Simulation summary

We ran r2SCAN+rVV10 on ordered W0.5Mo0.5Se2 [P-6m2] and found that its volume is 20.7 Å³ per atom.

When Li2PtH6 [Fm-3m] is calculated with r²SCAN, the volume is 8.3 Å³ per atom.

When SrCaGaGeN [P2_1/m] is calculated with r²SCAN, the volume is 21.8 Å³ per atom.

We ran r²SCAN on YRhTe [F-43m] and found that its volume is 22.9 Å³ per atom.

When olivine-type NiPO4 is calculated with r2SCAN+U, the volume is 10.5 Å³ per atom.

When ilmenite-type ZnMnO3 is calculated with r2SCAN+U, the volume is 9.8 Å³ per atom.

We ran r²SCAN on Cu2SiSe3 [Cmc2_1] and found that its volume is 20.7 Å³ per atom.

When TaCl4 [C2/m] is calculated with r2SCAN+rVV10, the volume is 24.2 Å³ per atom. In experiments on it, the volume is 24.57 Å³/atom (diffraction).

When VO2 [C2/m] is calculated with r2SCAN+U, the volume is 11.1 Å³ per atom. In experiments on VO2 (P21/c), the volume is 9.84 Å³/atom (diffraction).

When Tm2Cr2C3 [C2/m] is calculated with r²SCAN, the volume is 12.9 Å³ per atom.

We ran r2SCAN+rVV10 on TeO3 [C2/m] and found that its volume is 13.5 Å³ per atom. Experimentally, TeO3 (R-3c) has a volume of 11.35 Å³/atom (diffraction).

When alpha-Na2UO4 is calculated with r²SCAN, the volume is 13.8 Å³ per atom. In the lab, Na2UO4 (Pccn) shows a volume of 14.49 Å³/atom (diffraction).

We ran r²SCAN on BiAlO3 [Pcca] and found that its volume is 13.3 Å³ per atom.

When monetite (CaHPO4) [P1] is calculated with r²SCAN, the volume is 11.1 Å³ per atom. When it is measured, the volume is 11.05 Å³/atom (diffraction).

We ran r²SCAN on Zr3O3N2 [Cm] and found that its volume is 14.3 Å³ per atom.

We ran r2SCAN+rVV10 on Rb3InOS2 [C2/m] and found that its volume is 29.4 Å³ per atom.